{"compound": "A15 V3Pb", "space_group": "Pm-3n", "system": "+1.6% strain along [111], no Poisson relaxation", "method": "DFT (LDA)", "mean density of states in a window of roughly ±0.2 eV centred on EF [states/eV per atom]": 1.339, "energy difference ΔE with respect to the unstrained lattice [meV/atom]": 2.464, "applied uniaxial stress (σ > 0 for tension) [GPa]": 3.093}
{"compound": "Ge4S7Se", "space_group": "P3m1", "system": "on the lattice of Sn4S7Se", "method": "PBE+D3(BJ)", "average nearest-neighbor distance [angstrom]": 2.520, "mean distance d_avg of the 6 nearest atoms from the Ge site [angstrom]": 2.523}
{"compound": "trigonal Sn4Si4C5Ge3", "space_group": "P3m1", "system": "-2.4% isotropic strain within the (0001) plane", "method": "rev-vdW-DF2", "mean density of states in a window of roughly ±0.4 eV centred on EF [states/eV per atom]": 0.173, "mean in-plane stress (negative in compression) [GPa]": -5.924}
{"compound": "trigonal ordered W0.25Mo0.75Se0.5Te1.5", "space_group": "P3m1", "method": "HSE06@PBE", "calculated direct gap Eg,dir [eV]": 0.898}
{"compound": "monoclinic In4AuSb5", "space_group": "Cm", "method": "DFT-PBE", "mean density of states in a window of roughly ±0.2 eV centred on EF [states/eV per atom]": 0.381}
{"compound": "orthorhombic WMo2ReS8", "space_group": "Imm2", "method": "GFN1-xTB (tight binding)", "remark": "doubtful: it relaxed to a cell whose proportions differ from the given one's by over 8%", "mean density of states in a window of roughly ±0.4 eV centred on EF [states/eV per atom]": 0.245}
{"compound": "cubic CuAlCr4S8", "space_group": "F-43m", "system": "+0.75% isotropic strain within the (001) plane", "method": "CHGNet 0.3.0 (machine-learned potential)", "average volume per atom [Å3/atom]": 18}
{"compound": "hexagonal indium(II) sulfide", "space_group": "P-6m2", "system": "-1.5% isotropic strain within the (0001) plane", "method": "PBE+D3(BJ)", "strain component in the direction normal to (0001) [%]": 1.115}
{"compound": "cubic Li6AsO5Cl", "space_group": "F-43m", "method": "DFT-PBE", "remark": "doubtful", "hole effective mass (harmonic mean over directions) [mₑ]": 2.586}
{"compound": "orthorhombic EuFe6Al6", "space_group": "Immm", "method": "PBE+U", "magnetic moment per atom [μ_B/atom]": 0.2}
{"compound": "trigonal Ga3Te2S", "space_group": "P-3m1", "system": "17% unlike-species pairs, P3m1 ordering", "method": "DFT (r2SCAN)", "remark": "doubtful: a label or description may not fit the structure that was computed", "mean density of states in a window of roughly ±0.4 eV centred on EF [states/eV per atom]": 0.367, "ΔE relative to the P-3m1 ordered structure (33% unlike pairs) [meV/atom]": -10.16}
{"compound": "monoclinic ordered Mg0.5Cd0.5GeO2", "space_group": "Pm", "method": "DFT-PBEsol", "calculated direct gap Eg,dir [eV]": 2.072}
{"compound": "HfTiB2", "space_group": "Pmc21", "system": "-1.5% biaxial strain in the (001) plane", "method": "DFT-PBEsol", "a-axis length [angstrom]": 3.075, "b-axis length [angstrom]": 4.666, "cell length c [angstrom]": 6.332, "mass per unit volume [g/cc]": 9.065, "average nearest-neighbor distance [angstrom]": 2.103, "shortest Hf–neighbor distance in the first coordination shell [angstrom]": 2.436}
{"compound": "1T-cobalt ditelluride", "method": "DFT (LDA)", "remark": "doubtful: it includes the strain energy of another functional's geometry", "structural energy difference relative to the Pnnm form [meV/atom]": -12.04}
{"compound": "CoPtNi2Si4", "space_group": "Pm", "system": "+2% uniaxial strain along [001]", "method": "vdW-DF-cx", "mean density of states in a window of roughly ±0.2 eV centred on EF [states/eV per atom]": 0.283}
{"compound": "Sr4GeBr4", "space_group": "P-43m", "method": "PET-OMat-S (machine-learned potential)", "GH [GPa]": 4.02, "VRH-averaged elastic modulus E [GPa]": 11.39, "second-order elastic constant C11 [GPa]": 30.80, "second-order elastic constant C12 [GPa]": 18.75, "second-order elastic constant C44 [GPa]": 3.05, "Hill-averaged Poisson ratio": 0.417}
{"compound": "trigonal SnSi5C6", "space_group": "P3m1", "method": "GFN1-xTB (tight binding)", "second-order elastic constant C13 [GPa]": 82.40, "second-order elastic constant C33 [GPa]": 425.4, "second-order elastic constant C44 [GPa]": 96.86}
{"compound": "LaScO3", "space_group": "P-3m1", "method": "DFT-PBE", "average volume per atom [Å3/atom]": 14, "expt.": "LaScO3 (Pnma): volume 13.31 Å³/atom (diffraction)"}
{"compound": "MgZnO2", "space_group": "R-3m", "system": "-1% biaxial strain in the (0001) plane", "method": "MACE-MPA-0 (machine-learned potential)", "average volume per atom [Å3/atom]": 10}
{"compound": "orthorhombic PdCuSn2", "space_group": "Pnnm", "method": "MACE-MPA-0 (machine-learned potential)", "GH [GPa]": 25.39, "VRH-averaged elastic modulus E [GPa]": 69.18}
{"compound": "hexagonal Pd3Ni3GeSi2", "space_group": "P-6", "system": "-1% isotropic strain within the (0001) plane", "method": "DFT-PBEsol", "average volume per atom [Å3/atom]": 13}
{"compound": "tetragonal ordered CuCoAs0.5Sb0.5", "space_group": "P4mm", "method": "DFT-PBE", "mass per unit volume [g/cc]": 8.389, "average nearest-neighbor distance [angstrom]": 2.478, "a-axis length [angstrom]": 3.865, "cell length c [angstrom]": 5.853, "mean distance d_avg of the 12 nearest atoms from the Co site [angstrom]": 2.606}
{"compound": "cubic MnCd3O4", "space_group": "Pm-3m", "method": "PET-OMat-S (machine-learned potential)", "remark": "not the ground state; without LO-TO splitting", "highest phonon wavenumber at q = 0 (without LO–TO splitting) [cm^-1]": 389}
{"compound": "full-Heusler Co2FeGa", "method": "DFT (r2SCAN)", "average volume per atom [Å3/atom]": 11, "expt.": "volume 11.80 Å³/atom (diffraction)"}